La2Y3PdPt in P-1
functional: OFR2
formation energy: -0.64 eV per atom

SrLa2InN in P4/mmm
functional: DFT (r2SCAN)
lattice constant a: 5.137 Å
lattice constant c: 5.253 Å

Ga3Al2N2SbP2 in Cm
functional: PET-OMat-S (machine-learned potential)
shear modulus (Hill average): 52.84 GPa
Young's modulus (Hill average): 132.6 GPa
highest zone-centre vibration of the computed cell: 666.6 cm⁻¹
energy of mixing from Ga3Al2N2P3 and Ga3Al2N2Sb3 in the Cm structure: 16.33 meV/atom
Poisson's ratio (Hill average): 0.255
longitudinal speed of sound in a polycrystal: 5.990 km/s

CaMgAuIn in C2/m, (110) surface plane, 12.4 Å film
functional: PET-OMAD-S (machine-learned potential)
surface energy: 0.93 J/m²

Co3Al2Si in P4/mmm, (110) surface plane, 7.9 Å film
functional: DFT (r2SCAN)
work function: 4.98 eV

MnSnSe4 in P2/m, ultrathin sheet, 3 layers
functional: PBEsol+SOC
magnetic moment: 0.48 μB per atom

Sr5Bi2O2 in P4/mmm, Ca at the Sr position (14-fold site), 1 in 20
functional: PBEsol+D3
substitution energy: -0.17 eV

CoNiGe in Pmc21, (100) surface plane, 9.4 Å film
functional: DFT (LDA)
density of states within about 0.2 eV of the Fermi level: 1.042 states/eV per atom
spin polarisation near the Fermi level: -33.47 %
largest spin moment on one atom: 1.191 μB

Li6S2Se in I4/mmm, (101) surface, 15.8 Å film
functional: PET-OMat-S (machine-learned potential)
surface energy: 0.43 J/m²

Sn3GeSi2 in Cm, (010) surface, 8.5 Å film, hydrogen-capped
functional: rMS-RPBEl
electron affinity: 3.30 eV

Rb2Au2SeTe in Amm2, (010) surface plane, 14.0 Å film
functional: DFT (LDA)
remark: doubtful: the cells may differ in a second way, such as a distortion that only some of them made, so their differences needn't come from the stated change
ionization energy: 4.63 eV

Mg3Cd3Zn2Se8 in P-4
functional: MS1
computed widest gap near the Fermi level: 1.987 eV
computed gap between filled and empty levels: 1.987 eV

HfZr2TiS8 in Pm
functional: HSE06+D3
mean spacing of the layers: 5.972 Å

Ca5MgSe6 in P-62m
functional: BLYP
hole mass (harmonic mean over directions): 0.426 m_e

Hf2NbVN4 in P3m1
functional: r2SCAN-L
density of states within about 0.4 eV of the Fermi level: 0.365 states/eV per atom

Au2Cu4Sn3Bi3 in P3m1, Pt at the Au position (next to 6 Bi and 2 Cu), 1 in 6
functional: hybrid DFT (HSE06)
remark: doubtful: it includes the strain energy of another functional's geometry
substitution energy: -0.91 eV

MgCo4Ga3 in R-3m, (11-20) surface plane, 10.1 Å film
functional: DFT (r2SCAN)
work function: 4.62 eV

ThOsSi3 in I4mm, neutral Si-site vacancy (5-fold site), 25-atom cell, from the pure elements
functional: DFT-PBEsol
formation energy: 2.22 eV

MgHf5N6 in C2/m, (010) surface, 9.5 Å film
functional: BEEF-vdW
remark: doubtful: it includes the strain energy of another functional's geometry
surface energy: 3.08 J/m²

Zn2SnSiN4 in Pmn21
functional: AM05
remark: doubtful: it includes the strain energy of another functional's geometry
formation energy: -0.52 eV per atom

HgPF6Br in P1, ultrathin sheet, 1 layer
functional: PET-MAD-S 1.6+D3(BJ) (machine-learned potential)
formation energy: -2.23 eV per atom

EuHg3 in P63/mmc
functional: DFT (r2SCAN)
remark: not the ground state; without LO-TO splitting
highest zone-center phonon: 103 cm⁻¹

Cs4TlBi3 in Pmm2, neutral Bi-site vacancy (site 2 of 3), 32-atom cell, from the pure elements
functional: r2SCAN+rVV10
formation energy: 1.82 eV

Ti3Co2Cu in P4/mmm
functional: DFT (r2SCAN)
magnetic moment: 0.18 μB per atom

PtSSe in C2/m
functional: HSE06+D3
volume: 19.7 Å³ per atom

Ta2GaC MAX phase in P63/mmc, O at the C position, 1 in 8
functional: MS-B86bl
density of states within about 0.4 eV of the Fermi level: 0.373 states/eV per atom

SnGe3Si6 in I-4m2, neutral Ge self-interstitial, 30-atom cell, from the pure elements
functional: r2SCAN+SOC
remark: doubtful: it includes the strain energy of another functional's geometry
formation energy: 3.91 eV

K2RuF2Cl4 in C2/m, neutral interstitial H atom, 36-atom cell
functional: DFT-PBEsol
net spin moment of the cell: 9 μB
largest spin moment on one atom: 1.243 μB

wurtzite gallium(III) arsenide in P63mc
functional: DFT-PBEsol
shear modulus (Hill average): 42.54 GPa
Young's modulus (Hill average): 105.9 GPa
elastic constant C11: 131.7 GPa
elastic constant C12: 44.66 GPa
elastic constant C13: 28.84 GPa
elastic constant C33: 152.9 GPa
experimental value: GaAs (F-43m): shear modulus 46.6 GPa, Young's modulus 117 GPa

YNiGeSi in Cmcm, (001) surface plane, 6.0 Å film
functional: DFT (r2SCAN)
surface energy: 1.41 J/m²

Sc3Hf3MnSe2 in P-62m
functional: SCAN+rVV10
remark: doubtful: it includes the strain energy of another functional's geometry
formation energy: -0.72 eV per atom

Ir2RhGa6 in P-3m1, neutral Ga antisite on the Rh site, 36-atom cell, from the pure elements
functional: DFT-PBEsol
remark: doubtful
formation energy: 1.28 eV